Computed values

When Pb₄Br₄I₃Cl in Cm, No. 8 is calculated with rVV10, the volume is 38.4 Å³ per atom.

When Y₂ZnAl₃ intermetallic in P6₃/mmc, No. 194 is calculated with vdW-DF3-opt2, the energy of formation is -0.50 eV per atom.

When silver nickel aluminum oxide (AgNi₂AlO₄) in I4̄2m, No. 121 (+2.4% biaxial strain parallel to (110)) is calculated with r²SCAN (remark: doubtful), the energy relative to the unstrained cell is -48.59 meV/atom.

When strontium iron sulfide (SrFe₂S₄) in I4/m, No. 87 is calculated with GGA-PBEsol, the bulk modulus is 37 GPa.

Measurements on In3AlP4 (alloy, P63mc) find a band gap of 2.05 eV (nanostructure, 300 K, cathodoluminescence). When indium aluminum phosphide (In₃AlP₄) in Pm, No. 6 is calculated with r²SCAN, the theoretical smallest direct gap is 1.604 eV.

When Sn6Si3Ge in R3m is calculated with HISS, the hole mass (harmonic mean over directions) is 0.119 m_e and the energy of mixing from Sn3Ge2 and Sn3Si2 in the R3m structure is 4.876 meV/atom.

We ran AM05 on Li2ClBr in P-4m2 and found that its theoretical band gap is 5.28 eV.

When Al₃InSb₂P₂ in P3m1, No. 156 (uniaxial strain ε = +1% along [11̄00]) is calculated with DD-RSH-CAM, the theoretical band gap is 0.72 eV.

We ran PET-OMat-S (machine-learned potential) on ScAgSe2 in P-421m and found that its energy of formation is -1.07 eV per atom.

When MgZrIrGa in F-43m is calculated with GGA-PBEsol (remark: without LO-TO splitting), the top optical phonon is 314 cm⁻¹.

We ran optB86b-vdW on TiAg intermetallic in Pm3̄m, No. 221 (remark: without LO-TO splitting) and found that its top optical phonon is 175 cm⁻¹.

We ran r²SCAN on Ta₄Nb₃ intermetallic in P6/mmm, No. 191 (-1.2% biaxial strain parallel to (0001)) and found that its density of states within about 0.2 eV of the Fermi level is 0.817 states/eV per atom and its mean in-plane stress, positive in tension is -3.900 GPa.

We ran HSE on Ir5Ni in P4/mmm (+2% biaxial strain in the (110) plane) and found that its lowest optical phonon at the zone centre (negative if imaginary) is 68.44 cm⁻¹.

When BaIrSiO6 in P312 (+2% uniaxial strain along [11-20], other dimensions held) is calculated with optB86b-vdW, the net moment is 0.17 μB per atom.

We ran DD-PBE0 on Cd₂Cs₂OSe₂ in C2/m, No. 12 and found that its theoretical band gap is 2.98 eV.

We ran rev-vdW-DF2 on AsH in Ama2, No. 40 (remark: doubtful: it relaxed to a cell whose proportions differ from the given one's by over 8%; without LO-TO splitting) and found that its top optical phonon is 2039 cm⁻¹.

When tungsten boride (WB₂) in Pmmn, No. 59 is calculated with TM, the energy of formation is -0.39 eV per atom.

When FeCo₄Al₃ intermetallic in P4/mmm, No. 123 (same cell size and shape as FeCo₄Ga₃) is calculated with HSE12s, the net moment is 1.29 μB per atom.

We ran GGA-PBEsol on Al₄P₂AsSb in Amm2, No. 38 and found that its mean electron mass is 0.28 electron masses.

When MgZn3O4 (alloy, P63mc) is measured, the band gap is 3.83 eV (film, optical absorption). We ran TPSS on MgZn3O4 in R-3m (at 4 GPa) and found that its theoretical smallest direct gap is 1.764 eV.

When vanadium oxide (VO) in P4/nmm, No. 129 ([100], [001] shear strain component = +2.25%) is calculated with HSE, the density of states within about 0.2 eV of the Fermi level is 0.420 states/eV per atom, the mean Fermi velocity is 4.034 10⁵ m/s, the energy relative to the unstrained cell is -8.997 meV/atom and the shear stress is -7.098 GPa.

We ran r²SCAN on MgZn2Sn3O6 in Fmm2 and found that its volume is 16.2 Å³ per atom.

When indium silicide (InSi₂) in R3̄m, No. 166 is calculated with MACE-MPA-0 (machine-learned potential), the volume is 22.1 Å³ per atom.

When calcium zirconium tin nitride (Ca₂ZrSnN₄) in P2/m, No. 10 (pressure: 2 GPa) is calculated with HSE12s, the volume is 12.9 Å³ per atom.